Cu2CrS4 (I-42m) | HISS | calculated smallest direct gap: 1.631 eV
Al3PtSr (I4mm, no. 107) | PBEsol | minimum optical phonon frequency ω_min at the Γ point (imaginary modes negative): 93.80 cm-1 | 300 K lattice-scattering resistivity in the basal plane: 14.38 μΩ cm | phonon contribution to the c-axis resistivity at 300 K: 16.13 μΩ cm | total EPC strength λ: 0.376 | electron MFP at 300 K: 9.206 nm
Rh3Ru3MoTa (P-6m2, no. 187) | rev-vdW-DF2 | density of states within about 0.2 eV of the Fermi energy: 0.883 states/eV per atom
HgCd2MgSe4 (I-42m, no. 121) | PET-MAD-S 1.6 (machine-learned potential) (remark: without LO-TO splitting) | ω_max(Γ): 283 cm-1
HfTiZrSn (P4mm) | SOGGA | formation energy per atom: -0.3 eV per atom
CaCl2 (calcium chloride) (Pbcn, no. 60) | PBEsol (remark: doubtful: two programs disagree under PBEsol) | direction-averaged CLTE at 300 K: 13.18 ppm/K; vs expt.: CaCl2 (Pnnm): linear thermal expansion coefficient 22.3 10⁻⁶/K (300 to 463 K)
Ba2In2O5 (Ima2), +2.4% uniaxial strain along [100] | PBEsol | average volume per atom: 17 Å^3/atom; vs expt.: unstrained Ba2In2O5 (Ima2): volume 16.97 Å³/atom (diffraction)
CoNi3In4 (Im-3m) | PBEsol | average volume per atom: 15 Å^3/atom
ThLi2GeSe2S2 (P2/m, no. 10) | LDA | average volume per atom: 21 Å^3/atom
PtF2Br2 (Cmmm, no. 65) | rVV10 | minimum optical phonon frequency ω_min at the Γ point (imaginary modes negative): 91.83 cm-1
SnZnPbTe3 (Imm2, no. 44) | LDA | density of states within about 0.2 eV of the Fermi energy: 0.225 states/eV per atom
Zn2HgBeTe4 (P-4m2, no. 115) | r²SCAN | formation energy per atom: -0.4 eV per atom
TiPdRhGa (I-4m2) | HSE06 | density of states within about 0.2 eV of the Fermi energy: 0.138 states/eV per atom
tetragonal platinum(II) sulfide, -4.5% (100) biaxial strain | MS-PBEl | average volume per atom: 18 Å^3/atom; vs expt.: unstrained PtS (P42/mmc): volume 18.36 Å³/atom (diffraction)
SrSi2-type barium disilicide, -1.2% (001) biaxial strain | SOGGA | minimum optical phonon frequency ω_min at the Γ point (imaginary modes negative): 56.84 cm-1
AgHg2GaTe4 (I-42m), -2.4% biaxial strain in the (001) plane | PBEsol | minimum optical phonon frequency ω_min at the Γ point (imaginary modes negative): 23.39 cm-1
H4SnAs2F2 (C2/m, no. 12) | r2SCAN+D3(BJ) | formation energy per atom: -0.6 eV per atom
ZnMgSe2 (P3m1, no. 156), 3 GPa | r²SCAN | a: 4.033 angstrom | lattice parameter c: 6.623 angstrom | density ρ: 4.407 g/cc | mean nearest-neighbour distance: 2.447 angstrom | shortest Se nearest-neighbour distance: 2.421 angstrom | longest center-to-vertex distance in the Se coordination polyhedron: 2.537 angstrom
NbS2F2 (P-1, no. 2), 4 GPa | HSE06+D3(BJ) | calculated band gap: 2.6 eV
Mg2GaBiO6 (R3), -4.5% biaxial strain in the (10-10) plane, other dimensions held | PBEsol | static dielectric constant: 12
ScSeH (P-6m2, no. 187) | LDA | Debye temperature from elastic constants: 569.8 K
NiSnP (F-43m) | HSEsol | density of states within about 0.2 eV of the Fermi energy: 0.461 states/eV per atom | Fermi velocity averaged over the Fermi surface: 7.070 10⁵ m/s
HgMgS2 (Cm, no. 8) | r²SCAN (remark: without LO-TO splitting) | ω_max(Γ): 347 cm-1
GaIn4N5 (C2/m, no. 12) | PET-OMat-S (machine-learned potential) (remark: without LO-TO splitting) | ω_max(Γ): 534 cm-1